Computed values

In experiments on NiSn (P63/mmc), the volume is 18.18 Å³/atom (diffraction). We ran DFT (r2SCAN) on hexagonal NiSn (space group P6/mmm) and found that its volume is 17 Å^3/atom.
When YAg2SbS4 (space group P2/m) is calculated with DFT (r2SCAN), the volume is 21 Å^3/atom.
When orthorhombic Br₂ClCs₃ (space group Immm) is calculated with r²SCAN+rVV10, the volume is 45 Å^3/atom.
When tetragonal NbPt₂Ti (space group P4/mmm) is calculated with DFT (r2SCAN), the volume is 16 Å^3/atom.
We ran r²SCAN+rVV10 on monoclinic Br₈PbSn₂Sr (space group P2/m) and found that its volume is 36 Å^3/atom.
When tetragonal GaIrSc₂ (space group P4/mmm) is calculated with DFT (r2SCAN), the volume is 17 Å^3/atom.
When tetragonal AlCoF₆Li (space group P4₂nm) is calculated with r²SCAN+U, the volume is 10 Å^3/atom.
We ran DFT (r2SCAN) on monoclinic InRh₂Y₂ (space group C2/c) and found that its volume is 21 Å^3/atom.